Computed values

| Crystal | Symmetry | observed | Functional | Volume [Å³/atom] |
|---|---|---|---|---|
| Y₄SiSb₂Br | Pmmm | - | DFT-r2SCAN | 28.3 |
| KBe₂(BO₃)F₂ | R3̄c | volume 11.77 Å³/atom (298 K, diffraction) | r2SCAN+rVV10 | 11.2 |
| LaAg(IO₃)₄ | Cc | - | r2SCAN+D4 | 16.1 |
| BaPb2F6 | I4/mmm | - | r2SCAN+rVV10 | 17.8 |